## tetragonal Ca3AsClBr2 (P4/mmm)
PET-OMat-S (machine-learned potential) results
ΔE_f: -1.95 eV/atom

## monoclinic MgBeZn4S6 (Cm), uniaxial [100] strain of -1%
HSE06 results
average volume per atom: 19.2 Å³/atom

## cubic VGe (P213)
r2SCAN results
lattice parameter along the a axis: 4.842 angstrom
density: 7.229 g cm⁻³
mean nearest-neighbour distance: 2.447 angstrom

## monoclinic Ag3Cu7 (C2/m)
vdW-DF results
remark: doubtful: it includes the strain energy of another functional's geometry
ΔE_f: 0.13 eV/atom

## orthorhombic Nb2WMoSe8 (Pmm2), +2.25% strain along the [100] axis, no transverse cell relaxation
r2SCAN+D3(BJ) results
DOS within ~0.4 eV of E_F: 0.400 states/eV per atom
strain energy: 4.887 meV/atom
uniaxial stress (+ tensile, − compressive): 3.538 GPa

## rhombohedral CdCN2 (cadmium cyanamide) (R-3m)
r2SCAN results
m_e*: 0.67 m_0

## monoclinic C8H12 (C2/c), P = 2 GPa
PET-MAD-S 1.6+D3(BJ) (machine-learned potential) results
average volume per atom: 7.0 Å³/atom
measured: C8H12 (C2/c) at ambient pressure: volume 7.89 Å³/atom (133 K, diffraction)

## rhombohedral Pt3Te2 (R32), (11-20) in-plane biaxial strain of +1.5%
HSE06 results
calculated band gap: 0.00 eV